Relaxed structures from a DFT study of Rh on Mo's site in MoS2 (P63/mmc)

They can include metastable forms and reference structures, such as a clean host or a free molecule. Learned potentials proposed many of the starting structures, and made any amorphous part.

A periodic cell (Mo17RhS36, net moment 1 μB), relaxed in DD-RSH-CAM:
54
Lattice="9.5196 0 0 4.7598 8.2442 0 0 0 12.4361" pbc="T T T"
S 1.756 0.77 1.443
S 7.867 0.886 1.508
S 4.777 0.892 1.569
S 3.101 3.654 1.617
S 6.345 3.677 1.618
S 7.986 6.336 1.578
S 4.749 6.367 1.558
S 11.085 6.36 1.599
S 9.48 3.561 1.763
Rh 9.64 1.431 2.86
Mo 3.161 1.772 3.093
Mo 6.308 1.841 3.106
Mo 4.725 4.56 3.124
Mo 6.396 7.277 3.058
Mo 9.527 7.312 3.126
Mo 12.677 7.331 3.077
Mo 7.899 4.612 3.219
Mo 11.043 4.586 3.205
S 7.996 1.005 4.532
S 1.601 0.869 4.562
S 4.759 0.901 4.643
S 4.756 6.427 4.614
S 3.134 3.626 4.666
S 6.299 3.649 4.684
S 7.925 6.463 4.685
S 11.138 6.466 4.66
S 9.486 3.925 4.858
S 3.17 1.824 7.79
S 6.344 1.825 7.79
S 9.518 1.824 7.791
S 4.755 4.575 7.79
S 7.926 4.574 7.792
S 11.105 4.575 7.79
S 6.342 7.322 7.792
S 9.518 7.322 7.79
S 12.691 7.324 7.79
Mo 1.588 0.913 9.327
Mo 4.761 0.913 9.324
Mo 7.935 0.914 9.326
Mo 3.173 3.662 9.324
Mo 6.346 3.661 9.325
Mo 9.521 3.662 9.321
Mo 4.76 6.409 9.324
Mo 7.934 6.407 9.323
Mo 11.108 6.408 9.324
S 3.173 1.827 10.856
S 6.343 1.826 10.857
S 9.518 1.827 10.86
S 4.755 4.573 10.858
S 7.931 4.571 10.857
S 11.101 4.573 10.858
S 6.344 7.317 10.856
S 9.517 7.319 10.857
S 12.689 7.32 10.858

A periodic cell (Mo17RhS36, charge -1), relaxed in DD-RSH-CAM:
54
Lattice="9.5196 0 0 4.7598 8.2442 0 0 0 12.4361" pbc="T T T"
S 1.811 0.743 1.415
S 7.892 0.932 1.537
S 4.802 0.893 1.564
S 3.076 3.65 1.618
S 6.299 3.701 1.611
S 8.002 6.309 1.585
S 4.74 6.389 1.573
S 11.099 6.365 1.605
S 9.457 3.518 1.799
Rh 9.714 1.362 2.88
Mo 3.169 1.753 3.085
Mo 6.287 1.895 3.111
Mo 4.696 4.572 3.126
Mo 6.432 7.274 3.056
Mo 9.54 7.304 3.126
Mo 12.671 7.357 3.088
Mo 7.843 4.587 3.22
Mo 11.02 4.584 3.202
S 8.038 1.071 4.509
S 1.645 0.833 4.577
S 4.771 0.902 4.647
S 4.757 6.447 4.607
S 3.108 3.616 4.656
S 6.248 3.674 4.694
S 7.935 6.444 4.682
S 11.14 6.462 4.663
S 9.46 3.882 4.848
S 3.169 1.826 7.788
S 6.343 1.827 7.788
S 9.518 1.825 7.788
S 4.752 4.578 7.787
S 7.926 4.574 7.786
S 11.102 4.576 7.784
S 6.341 7.323 7.79
S 9.518 7.323 7.787
S 12.689 7.327 7.787
Mo 1.587 0.913 9.325
Mo 4.761 0.914 9.323
Mo 7.934 0.916 9.324
Mo 3.17 3.663 9.322
Mo 6.344 3.663 9.323
Mo 9.519 3.663 9.319
Mo 4.757 6.41 9.322
Mo 7.933 6.407 9.32
Mo 11.106 6.409 9.322
S 3.172 1.829 10.855
S 6.343 1.829 10.856
S 9.517 1.828 10.859
S 4.752 4.575 10.857
S 7.931 4.572 10.856
S 11.099 4.574 10.858
S 6.343 7.317 10.854
S 9.516 7.32 10.855
S 12.687 7.323 10.858

A periodic cell (Mo17RhS36, charge -2, net moment 1 μB), relaxed in DD-RSH-CAM:
54
Lattice="9.5196 0 0 4.7598 8.2442 0 0 0 12.4361" pbc="T T T"
S 1.787 0.771 1.437
S 4.782 0.876 1.542
S 7.832 0.893 1.508
S 3.113 3.656 1.617
S 6.332 3.7 1.614
S 7.999 6.314 1.586
S 4.753 6.396 1.574
S 11.082 6.353 1.588
S 9.489 3.479 1.823
Rh 9.617 1.28 2.874
Mo 3.215 1.783 3.084
Mo 6.258 1.866 3.098
Mo 4.723 4.583 3.123
Mo 6.432 7.283 3.063
Mo 9.535 7.302 3.126
Mo 12.644 7.332 3.081
Mo 7.881 4.59 3.218
Mo 11.066 4.605 3.205
S 7.987 1.03 4.511
S 1.636 0.879 4.565
S 4.76 6.451 4.607
S 4.765 0.89 4.661
S 3.151 3.619 4.652
S 6.28 3.667 4.678
S 7.937 6.446 4.682
S 11.131 6.46 4.679
S 9.485 3.84 4.843
S 3.174 1.823 7.784
S 6.347 1.824 7.784
S 9.521 1.822 7.782
S 4.758 4.575 7.781
S 7.933 4.57 7.779
S 11.105 4.571 7.777
S 6.344 7.32 7.785
S 9.521 7.32 7.782
S 12.694 7.323 7.783
Mo 1.591 0.91 9.322
Mo 4.764 0.91 9.32
Mo 7.938 0.912 9.322
Mo 3.174 3.66 9.319
Mo 6.349 3.66 9.32
Mo 9.523 3.659 9.315
Mo 4.762 6.407 9.32
Mo 7.937 6.403 9.317
Mo 11.11 6.404 9.318
S 3.176 1.826 10.854
S 6.347 1.826 10.855
S 9.521 1.824 10.857
S 4.758 4.572 10.855
S 7.936 4.568 10.855
S 11.103 4.569 10.856
S 6.349 7.315 10.854
S 9.52 7.315 10.853
S 12.691 7.319 10.855

A periodic cell (Mo17RhS36, charge -3), relaxed in DD-RSH-CAM:
54
Lattice="9.5196 0 0 4.7598 8.2442 0 0 0 12.4361" pbc="T T T"
S 4.768 0.882 1.521
S 1.695 0.886 1.573
S 7.843 0.918 1.579
S 3.165 3.667 1.587
S 6.329 3.681 1.579
S 9.499 3.673 1.574
S 4.76 6.441 1.59
S 7.959 6.393 1.557
S 11.087 6.38 1.57
Rh 9.524 1.187 3.106
Mo 3.271 1.827 3.109
Mo 6.237 1.849 3.109
Mo 4.748 4.597 3.107
Mo 7.902 4.596 3.109
Mo 11.101 4.579 3.113
Mo 6.441 7.315 3.108
Mo 9.518 7.307 3.11
Mo 12.609 7.321 3.108
S 1.69 0.887 4.644
S 7.845 0.923 4.631
S 3.169 3.668 4.634
S 6.33 3.682 4.635
S 9.499 3.675 4.65
S 4.76 6.44 4.627
S 11.088 6.382 4.649
S 4.764 0.878 4.698
S 7.958 6.393 4.661
S 3.174 1.832 7.791
S 6.347 1.833 7.793
S 9.518 1.83 7.786
S 4.759 4.583 7.785
S 7.935 4.577 7.785
S 11.103 4.576 7.784
S 6.344 7.324 7.79
S 9.522 7.327 7.79
S 12.692 7.326 7.79
Mo 1.588 0.915 9.326
Mo 4.763 0.921 9.33
Mo 7.937 0.917 9.328
Mo 3.174 3.667 9.327
Mo 6.349 3.668 9.326
Mo 9.522 3.667 9.327
Mo 4.762 6.414 9.328
Mo 7.934 6.41 9.325
Mo 11.11 6.406 9.328
S 3.171 1.832 10.865
S 6.349 1.833 10.866
S 9.52 1.828 10.866
S 4.759 4.58 10.866
S 7.933 4.577 10.868
S 11.101 4.575 10.871
S 6.347 7.325 10.864
S 9.52 7.323 10.864
S 12.692 7.326 10.866

A periodic cell (Mo17RhS36, charge -1, net moment 2 μB), relaxed in DD-RSH-CAM:
54
Lattice="9.5196 0 0 4.7598 8.2442 0 0 0 12.4361" pbc="T T T"
S 1.728 0.815 1.476
S 7.798 0.842 1.473
S 4.76 0.882 1.554
S 3.134 3.669 1.62
S 6.372 3.68 1.621
S 7.977 6.343 1.587
S 11.063 6.346 1.59
S 4.763 6.385 1.566
S 9.505 3.53 1.789
Rh 9.523 1.357 2.857
Mo 3.21 1.809 3.095
Mo 6.292 1.821 3.093
Mo 4.749 4.576 3.125
Mo 6.397 7.299 3.069
Mo 9.517 7.311 3.128
Mo 12.646 7.31 3.071
Mo 7.925 4.61 3.219
Mo 11.087 4.605 3.212
S 1.588 0.929 4.55
S 7.949 0.962 4.535
S 4.76 6.441 4.612
S 4.76 0.896 4.655
S 3.175 3.639 4.666
S 6.325 3.643 4.67
S 7.923 6.467 4.686
S 11.125 6.465 4.675
S 9.507 3.885 4.853
S 3.172 1.826 7.789
S 6.347 1.826 7.789
S 9.519 1.826 7.789
S 4.759 4.577 7.788
S 7.931 4.575 7.787
S 11.106 4.575 7.786
S 6.344 7.325 7.79
S 9.52 7.324 7.788
S 12.693 7.325 7.789
Mo 1.589 0.915 9.326
Mo 4.763 0.914 9.324
Mo 7.937 0.915 9.326
Mo 3.175 3.663 9.323
Mo 6.349 3.663 9.324
Mo 9.522 3.663 9.32
Mo 4.763 6.41 9.324
Mo 7.936 6.408 9.322
Mo 11.109 6.408 9.322
S 3.175 1.829 10.857
S 6.345 1.828 10.858
S 9.52 1.829 10.86
S 4.758 4.574 10.859
S 7.934 4.573 10.858
S 11.103 4.573 10.858
S 6.347 7.319 10.857
S 9.519 7.32 10.856
S 12.691 7.32 10.858

A periodic cell (Mo17RhS36, charge +1, net moment 2 μB), relaxed in DD-RSH-CAM with forces of up to 0.17 eV/Å left:
54
Lattice="9.5196 0 0 4.7598 8.2442 0 0 0 12.4361" pbc="T T T"
S 7.941 6.419 1.546
S 1.601 0.881 1.58
S 4.769 0.913 1.565
S 8.014 0.964 1.635
S 3.149 3.655 1.572
S 6.325 3.671 1.564
S 9.494 3.688 1.585
S 4.755 6.396 1.562
S 11.103 6.425 1.557
Mo 3.176 1.809 3.105
Mo 6.317 1.858 3.106
Rh 9.646 1.896 3.103
Mo 4.739 4.57 3.104
Mo 7.881 4.622 3.104
Mo 11.086 4.602 3.103
Mo 6.356 7.266 3.103
Mo 9.52 7.327 3.104
Mo 12.696 7.287 3.102
S 1.599 0.881 4.628
S 4.768 0.912 4.646
S 8.016 0.963 4.572
S 3.148 3.656 4.636
S 6.326 3.672 4.646
S 9.495 3.687 4.619
S 4.754 6.395 4.644
S 11.104 6.425 4.649
S 7.941 6.419 4.661
S 3.172 1.83 7.792
S 6.345 1.83 7.792
S 9.518 1.831 7.794
S 4.757 4.579 7.794
S 7.932 4.579 7.792
S 11.104 4.58 7.791
S 6.345 7.327 7.793
S 9.518 7.329 7.793
S 12.691 7.329 7.792
Mo 1.589 0.919 9.326
Mo 4.763 0.919 9.326
Mo 7.936 0.92 9.325
Mo 3.174 3.667 9.325
Mo 6.349 3.667 9.325
Mo 9.522 3.667 9.325
Mo 4.761 6.416 9.326
Mo 7.936 6.416 9.325
Mo 11.108 6.416 9.325
S 3.171 1.831 10.859
S 6.345 1.831 10.859
S 9.518 1.832 10.857
S 4.757 4.579 10.857
S 7.932 4.58 10.858
S 11.103 4.58 10.858
S 6.345 7.328 10.858
S 9.519 7.327 10.858
S 12.69 7.329 10.858

A periodic cell (Mo17RhS36, net moment 3 μB), relaxed in DD-RSH-CAM with forces of up to 0.21 eV/Å left:
54
Lattice="9.5196 0 0 4.7598 8.2442 0 0 0 12.4361" pbc="T T T"
S 1.659 0.873 1.561
S 4.759 0.884 1.563
S 7.866 0.89 1.56
S 3.165 3.662 1.591
S 6.341 3.667 1.59
S 4.764 6.419 1.58
S 7.953 6.387 1.563
S 11.087 6.382 1.572
S 9.505 3.596 1.652
Rh 9.515 1.522 3.041
Mo 3.212 1.82 3.109
Mo 6.295 1.827 3.108
Mo 4.75 4.587 3.115
Mo 7.909 4.6 3.137
Mo 11.105 4.588 3.135
Mo 6.39 7.313 3.101
Mo 9.516 7.304 3.116
Mo 12.655 7.318 3.102
S 1.635 0.897 4.628
S 7.898 0.918 4.617
S 3.175 3.656 4.648
S 4.762 6.434 4.633
S 4.76 0.887 4.659
S 6.33 3.659 4.65
S 9.505 3.684 4.67
S 7.941 6.417 4.673
S 11.103 6.411 4.66
S 3.172 1.824 7.79
S 6.346 1.824 7.79
S 9.519 1.823 7.791
S 4.759 4.573 7.79
S 7.933 4.571 7.789
S 11.105 4.571 7.789
S 6.345 7.32 7.791
S 9.52 7.32 7.791
S 12.692 7.321 7.79
Mo 1.589 0.911 9.325
Mo 4.763 0.912 9.324
Mo 7.937 0.911 9.325
Mo 3.176 3.66 9.323
Mo 6.35 3.66 9.323
Mo 9.523 3.658 9.323
Mo 4.763 6.408 9.324
Mo 7.936 6.406 9.323
Mo 11.109 6.406 9.324
S 3.173 1.825 10.857
S 6.346 1.824 10.857
S 9.519 1.824 10.858
S 4.759 4.572 10.857
S 7.934 4.57 10.858
S 11.104 4.57 10.858
S 6.347 7.318 10.857
S 9.519 7.319 10.856
S 12.691 7.319 10.858

A periodic cell (Mo17RhS36, atomic moments summing to 0.9 μB), relaxed in r2SCAN+rVV10:
54
Lattice="9.5196 0 0 4.7598 8.2442 0 0 0 12.4361" pbc="T T T"
S 9.48 3.872 1.425
S 7.88 0.874 1.486
S 6.306 3.679 1.54
S 11.095 6.438 1.546
S 4.705 0.929 1.584
S 3.13 3.614 1.595
S 4.769 6.404 1.593
S 7.891 6.497 1.561
S 1.479 0.94 1.728
Rh 9.24 2.124 2.869
Mo 6.351 1.815 3.08
Mo 4.729 4.559 3.125
Mo 7.921 4.648 3.059
Mo 11.054 4.599 3.095
Mo 9.511 7.341 3.124
Mo 12.685 7.285 3.107
Mo 3.14 1.777 3.202
Mo 6.348 7.289 3.213
S 8.045 0.926 4.559
S 6.359 3.655 4.636
S 9.49 3.694 4.588
S 4.821 0.921 4.673
S 3.123 3.649 4.685
S 4.727 6.38 4.704
S 7.967 6.385 4.701
S 11.094 6.418 4.666
S 1.783 0.764 4.879
S 3.167 1.833 7.77
S 6.341 1.831 7.769
S 9.512 1.833 7.772
S 4.752 4.578 7.77
S 7.925 4.579 7.771
S 11.096 4.58 7.77
S 6.336 7.325 7.772
S 9.512 7.33 7.77
S 12.685 7.331 7.769
Mo 1.582 0.919 9.322
Mo 4.755 0.92 9.324
Mo 7.93 0.921 9.327
Mo 3.169 3.666 9.325
Mo 6.34 3.666 9.323
Mo 9.514 3.668 9.327
Mo 4.755 6.414 9.325
Mo 7.926 6.417 9.323
Mo 11.102 6.417 9.323
S 3.164 1.829 10.88
S 6.338 1.832 10.879
S 9.515 1.832 10.881
S 4.751 4.579 10.879
S 7.92 4.583 10.876
S 11.102 4.582 10.876
S 6.337 7.33 10.879
S 9.511 7.328 10.877
S 12.686 7.326 10.877
